DFT results

Task: estimate the DFT-PBEsol result for the Hf₂CSb(112̄0) surface (P6₃/mmc) (8.4-Å-thick slab).
Answer: surface energy 1.97 J/m²

Task: estimate the r2SCAN+D3(BJ) result for Sb₇As (Fmm2).
Answer: ρ 6.569 g/cm3, average distance from each atom to its closest neighbor 2.808 Å, lattice parameter a 8.426 Å, cell parameter along the b axis 12.19 Å, c lattice constant 9.126 Å and average bond length from Sb to its 6 closest atoms 3.106 Å

Q: What does DFT-r2SCAN give for a neutral Ba-on-Au antisite (8-fold site) in BaAu3Si (C2/m) (30-atom cell, from the pure elements)?
A: The formation enthalpy is 1.01 eV.

Task: estimate the DFT-r2SCAN result for a Cd-for-Zn substitution (Cd_Zn) in Cu₃Zn (I4/mmm) (substitution level 1/9).
Answer: average DOS within approximately ±0.4 eV of the Fermi level 0.273 states/eV per atom

Task: estimate the HISS result for the ScNb₂Si₂(100) surface (P4/mbm) (10.3-Å-thick slab) (remark: doubtful: it includes the strain energy of another functional's geometry).
Answer: surface energy 2.90 J/m²

Task: estimate the DFT-r2SCAN result for a neutral Co vacancy (V_Co) in TiCo₂Ni (P4/mmm) (periodic cell with 32 atoms) (remark: doubtful).
Answer: average DOS within approximately ±0.4 eV of the Fermi level 0.548 states/eV per atom, near-E_F spin polarization -80.30 %, total spin magnetic moment of the cell 13.18 Bohr magnetons and maximum local spin moment 1.411 Bohr magnetons

Task: estimate the DFT-r2SCAN result for the (10-10) surface of Ta10Ge7 (P-31m) (13.4 Å film).
Answer: vacuum work function 4.70 eV

Q: What does DFT-HSE06 give for sodium bismuth tungstate (C2/m)?
A: The ρ is 7.416 g/cm3, the average distance from each atom to its closest neighbor is 1.914 Å, the lattice parameter a is 10.22 Å, the cell parameter along the b axis is 11.09 Å, the c lattice constant is 7.265 Å and the cell angle beta (conventional cell) is 127.7 °.

Q: What does PET-OMat-S (machine-learned potential) give for Au₄Cu (I4/m)?
A: The bulk elastic modulus is 134 GPa.

Q: What does DFT-r2SCAN give for K₂SeSO₈ (P1)?
A: The bulk elastic modulus is 20 GPa.

Q: What does PET-MAD-S 1.6 (machine-learned potential) give for La₆In₂GaGe (F222)?
A: The ω_max(Γ) of the simulation cell is 158.4 cm⁻¹.

Task: estimate the MS-PBEl result for the InGa₂Al₃P₆(100) surface (C2) (17.6-Å-thick slab).
Answer: EA 4.18 eV

Q: What does DD-PBE0 give for chalcopyrite silver aluminum sulfide?
A: The calculated largest gap near E_F is 3.379 eV and the calculated occupied-unoccupied gap is 3.379 eV.
As measured, it has a band gap of 3.13 eV (single crystal, room-temperature gap).

Q: What does r2SCAN+D3(BJ) give for a free-standing 2D crystal of Hf₂ZrS₄Te₂ (C2/m) (1 monolayer)?
A: The cleavage energy E_cl is 0.30 J/m².

Task: estimate the PET-MAD-S 1.6 (machine-learned potential) result for a Sr-for-Ca substitution (Sr_Ca) in β-CaB₂H₈ (P4₂/m) (substitution level 1/4).
Answer: substitutional energy -0.32 eV

Task: estimate the AM05 result for a Ge-for-Ga substitution (Ge_Ga) in MnAu₂Ga (Fm3̄m) (substitution level 1/8) (remark: doubtful: it includes the strain energy of another functional's geometry).
Answer: substitutional energy 0.63 eV

Task: estimate the DFT-r2SCAN result for a neutral Ag vacancy (V_Ag) (site 1 of 3) in Ag₃In (C2/m) (periodic cell with 32 atoms).
Answer: average DOS within approximately ±0.4 eV of the Fermi level 0.314 states/eV per atom

Task: estimate the DFT-HSE06 result for TiCu₂ (P6₃/mmc) (remark: doubtful: it includes the strain energy of another functional's geometry).
Answer: heat of formation -0.04 eV/atom

Task: estimate the r2SCAN+rVV10 result for a Pb-for-In substitution (Pb_In) (next to 1 In and 3 S) in In₃GaSeS₃ (Pm) (substitution level 1/12).
Answer: substitutional energy 1.36 eV

Task: estimate the rev-vdW-DF2 result for a free-standing 2D crystal of SnPS₃ (R3̄) (thickness of 2 layers).
Answer: ionisation energy 5.90 eV

Q: What does MACE-MPA-0 (machine-learned potential) give for neutral Cu in an interstitial position (Cuᵢ) in HZO (I4₁md) (24-atom supercell, referenced to the pure elements)?
A: The formation enthalpy is 4.72 eV.

Task: estimate the DFT (LDA) result for the (11-20) surface of AgBr3 (R-3m) (8.4 Å film).
Answer: EA 5.73 eV

Q: What does DFT-r2SCAN give for Ir₃Ni (P6̄m2)?
A: The atomic volume is 13.5 Å³ per atom.

Q: What does DFT-PBEsol give for the V₅Pd₇(100) surface (C2/m) (4.1-Å-thick slab) (remark: doubtful)?
A: The net spin moment is 0.24 Bohr magnetons per atom.

Q: What does DFT-HSE06 give for Be₄SeO₇ (R3)?
A: The heat of formation is -1.20 eV/atom.

Q: What does N12 give for Rh2CuNiAl2 (Fmm2) (remark: doubtful: it relaxed to a cell whose proportions differ from the given one's by over 8%)?
A: The atomic volume is 14.4 Å³ per atom.

Q: What does DFT-r2SCAN give for the CaMg₂Y₃(110) surface (P4/mmm) (10.6-Å-thick slab)?
A: The surface energy is 0.90 J/m².

Task: estimate the DFT (LDA) result for a Ge-for-Sb substitution (Ge_Sb) (site 2 of 3) in Ga₆P₂AsSb₃ (P3m1) (substitution level 1/9) (remark: doubtful: it includes the strain energy of another functional's geometry).
Answer: substitutional energy 0.21 eV

Q: What does DFT-HSE06 give for MgZrTiO₅ (C2/m)?
A: The calculated energy band gap is 4.67 eV.

Q: What does DFT-HSE06 give for a Mn-for-Sc substitution (Mn_Sc) (site 2 of 5) in YSc₅InN₇ (R3m) (substitution level 1/15) (remark: doubtful)?
A: The calculated largest gap near E_F is 1.180 eV.

Q: What does HSEsol give for a free-standing 2D crystal of PbZnSeTe (P3m1) (thickness of 3 layers)?
A: The calculated minimum vertical band gap is 1.003 eV.

Task: estimate the r2SCAN+rVV10 result for a neutral Al vacancy in Mn4AlSnC2 (P-6m2) (32-atom cell) (remark: not the ground state).
Answer: average DOS within approximately ±0.4 eV of the Fermi level 0.520 states/eV per atom, near-E_F spin polarization -31.92 % and maximum local spin moment 2.725 Bohr magnetons